Calculated properties

| Crystal | Space group | Case | Functional | Remark | Calculated VBM–CBM gap [eV] | experimental value |
|---|---|---|---|---|---|---|
| rhombohedral Li₂Lu₂Pd₂PbSi | R3m, no. 160 | - | hybrid DFT (HSE06) | - | 0.45 | - |
| tetragonal BiOBr | - | (001)-plane biaxial strain: -3% | HSE06+D3 | - | 3.49 | unstrained BiOBr (P4/nmm): band gap = 2.7 eV |
| hexagonal MoPt₃ | P6₃/mmc, no. 194 | using the MoNi₃ cell parameters | hybrid DFT (HSE06) | - | 0.00 | - |
| hexagonal La₆CoSn₂ | P6̄2m, no. 189 | - | DFT-PBEsol | - | 0.00 | - |
| monoclinic AgCNS | - | [100] axis strained by +3%, remaining dimensions unchanged | N12-SX | - | 3.51 | AgCNS (C2/c): band gap = 3.4 eV (powder, nanostructure, diffuse reflectance) |
| orthorhombic C₇Cl₉N | Fdd2, no. 43 | - | M11 | - | 9.32 | - |
| Ge3Si | P21/m | +2% biaxial strain in the (001) plane | DFT (r2SCAN) | doubtful: the gap is so narrow that the bands may be crossed or inverted | 0.10 | - |
| rhombohedral BaAu₄Sb₂ | R3̄m, no. 166 | - | hybrid DFT (HSE06) | - | 0.00 | - |
| CuFeBi | P4/nmm | +1.6% uniaxial strain along [001] | HISS | - | 0.00 | - |
| tetragonal Mo2B | I4/mcm | - | vdW-DF-cx | - | 0.00 | band gap = 0 eV (a metal, no gap) |
| tetragonal Y₂InGa₂As₅ | I4mm, no. 107 | - | hybrid DFT (HSE06) | - | 0.00 | - |
| orthorhombic Co₃Pd₄Ni | Pmm2, no. 25 | - | DFT-PBEsol | - | 0.00 | - |
| perfluoronaphthalene (C₁₀F₈) | - | - | r²SCAN+D3(BJ) | - | 3.25 | - |
| BiO2 | C2/c | +3% biaxial strain in the (001) plane | r²SCAN+rVV10 | - | 1.31 | unstrained BiO2 (C2/c): band gap = 2.0 eV (powder) |
| orthorhombic BaLa₂O₄ | Cmcm, no. 63 | [100] axis strained by +1.5%, remaining dimensions unchanged | GW (G0W0@r²SCAN) | - | 3.95 | - |
| tetragonal Y₂Rh₅P₂ | P4/mmm, no. 123 | - | r²SCAN+rVV10 | - | 0.00 | - |
| orthorhombic Mo₂VReTe₈ | Imm2, no. 44 | - | hybrid DFT (HSE06) | - | 0.91 | - |
| rhombohedral Ge₃S₅Se | R3, no. 146 | - | rMS-RPBEl | - | 0.72 | - |
| alpha-cristobalite GeO2 | P41212 | -0.8% uniaxial strain along [110] | DFT-PBEsol | - | 3.38 | unstrained GeO2 (amorphous): optical gap = 5.63 eV |
| tetragonal CSe₂ | P4₂/mnm, no. 136 | P = 1 GPa | DFT (LDA) | - | 2.06 | - |
| CrPd2Zn6 | C2/m | - | MS-PBEl | - | 0.00 | - |
| rhombohedral HfTiFe₃As₂ | R3m, no. 160 | - | DD-PBE0 | - | 0.87 | - |
| HfZr2CrN4 | C2 | on the lattice of HfZr2TiN4 | PBEsol+DMFT | - | 0.00 | - |
| NbNi4 | R-3m | - | DFT (LDA) | - | 0.00 | - |